Calculations on ZnSe (R3m) with GGA-PBEsol yield a mean electron effective mass of 0.09 electron masses. In experiments on ZnSe (F-43m), the electron mass is 0.13 m_e. Calculations on YGaO₃ (yttrium gallium oxide) (No. 221) with GGA-PBEsol yield a mean electron effective mass of 0.48 electron masses. Calculations on Rb₃TaTe₄ (rubidium tantalum telluride) (No. 217) with r2SCAN+rVV10 yield a mean electron effective mass of 0.81 electron masses. With r²SCAN, we obtain for ZnS (zinc sulfide) (No. 186) (+1.5% [11̄00] uniaxial strain) a mean electron effective mass of 0.19 electron masses. As measured, unstrained ZnS (phase not stated) has an electron mass of 0.28 m_e (at Γ). With PBEsol+D3(BJ), we obtain for alpha-CF₄ (No. 15) (under an applied pressure of 6 GPa) a mean electron effective mass of 0.82 electron masses. Calculations on K2AgF3 (P-3m1) with WC yield a mean electron effective mass of 0.69 electron masses. With DFT-LDA, we obtain for HfGa₂F₈ (hafnium gallium fluoride) (No. 12) (remark: doubtful) a mean electron effective mass of 1.05 electron masses. Calculations on β-acetonitrile (C₂H₃N) (under an applied pressure of 3 GPa) with PBEsol+D3(BJ) yield a mean electron effective mass of 0.90 electron masses.